Crystal, Symmetry, Method, Result, observed
KMn2O3(OH), P21/m, r2SCAN+U+rVV10, density 4.05 g/cc; energy relative to competing phases 45 meV/atom, -
α-platinum dioxide, P6_3mc, optB86b-vdW, V/N 12 A^3/atom, -
GaNiMg2, Fm-3m, r²SCAN, B_0 77 GPa, -
Zn4Cu3Ru2Sc, P4/mmm, r²SCAN, E_form -0.1 eV per atom, -
FrFeF4, P-62m, r2SCAN+U, maximum local moment m_max 4.01 μB; saturation magnetisation μ_0M_s 0.00 T; ferromagnetic stabilization energy relative to the lowest competing magnetic order -72 meV per magnetic atom, -
ZrLi2TeO6, R3, r2SCAN+rVV10, calculated bandgap energy 3.8 eV, band gap = 4.06 eV
Na2Cu2ZrS4, C2/m, r2SCAN+rVV10, total magnetic moment per atom 0.0 μB/atom, -
CsGaSe2, C2/c, r²SCAN, density 4.28 g/cc; energy relative to competing phases 13 meV/atom; crystal binding energy relative to isolated atoms 3.31 eV per atom, -
BeMnP, Pnma, r²SCAN, E_form -0.3 eV per atom, -
Cr4Sr5O9, Amm2, r2SCAN+U, maximum local moment m_max 2.84 μB; saturation magnetisation μ_0M_s 0.00 T; ferromagnetic stabilization energy relative to the lowest competing magnetic order -222 meV per magnetic atom, -
Ni2SiP2, P4_2/nmc, GGA-PBE, total magnetic moment per atom 0.0 μB/atom, -
V3TeCl4, Cm, r²SCAN, maximum local moment m_max 2.46 μB; saturation magnetisation μ_0M_s 0.00 T; ferromagnetic stabilization energy relative to the lowest competing magnetic order -43.5 meV per magnetic atom, -
defect chalcopyrite zinc aluminum telluride, -, HSEsol, V/N 30 A^3/atom, -
PdCl2, Cmcm, r2SCAN+rVV10, V/N 23 A^3/atom, PdCl2 (Pnnm): volume = 23.33 Å³/atom (diffraction)
NaLi5F6, P-3m1, r²SCAN, total magnetic moment per atom 0.0 μB/atom, -
vacancy-ordered double perovskite rubidium hexachloropalladate, -, HSEsol, calculated minimum direct band gap 2.51 eV; density 3.37 g/cc; energy relative to competing phases -58 meV/atom, -
Lu2CSb, P6_3/mmc, r²SCAN, E_form -0.8 eV per atom, -
Cu3LiSiS4, P-43m, r²SCAN, density 4.04 g/cc; energy relative to competing phases 99 meV/atom; crystal binding energy relative to isolated atoms 3.90 eV per atom, -
MnTi2Si6, C222, r²SCAN, density 4.43 g/cc; energy relative to competing phases 67 meV/atom; crystal binding energy relative to isolated atoms 4.88 eV per atom; DOS at E_F 0.36 per eV per atom, -
NiBaP2, Cmcm, r²SCAN, E_form -0.9 eV per atom, -
NbTi2As3, P6_3/mmc, r²SCAN, V/N 18 A^3/atom, -
EuPt4Ag, F-43m, r²SCAN, V/N 18 A^3/atom, -
AuYSb2, P4/nmm, r²SCAN, total magnetic moment per atom 0.0 μB/atom, -
Fe2PbNaO6, Fm-3m, r²SCAN, ferromagnetic stabilization energy relative to the lowest competing magnetic order 72 meV per magnetic atom, -
MnNiNa2O4, P2/c, r2SCAN+U, E_form -1.8 eV per atom, -
PtK2As2, Cmmm, r2SCAN+rVV10, B_0 30 GPa, -
(H2SO4)2(N3S4)(HSO4), P1, r2SCAN+D4, calculated minimum direct band gap 3.13 eV, -
titanium tribromide, P-1, constrained RPA (on r2SCAN's bands without spin), "J_H (cRPA, frontier d bands) 0.40 eV; ratio of the intersite electron-transfer energy cost to the hopping-induced orbital broadening 3.07; correlation strength U/W of the frontier d bands from constrained RPA 4.70; U_cRPA (frontier d bands) 3.6 eV", -
SnPdF8, Imm2, HSE, total magnetic moment per atom 0.0 μB/atom, -
Mg2SrAs2, I4/mmm, r²SCAN, density 3.89 g/cc; energy relative to competing phases 136 meV/atom; crystal binding energy relative to isolated atoms 3.22 eV per atom, -
cesium tetraiodoaluminate, P2_12_12_1, r²SCAN, V/N 52 A^3/atom, -
Au3Cs3As2, R-3m, r²SCAN, density 7.00 g/cc; energy relative to competing phases -57 meV/atom; crystal binding energy relative to isolated atoms 2.86 eV per atom, -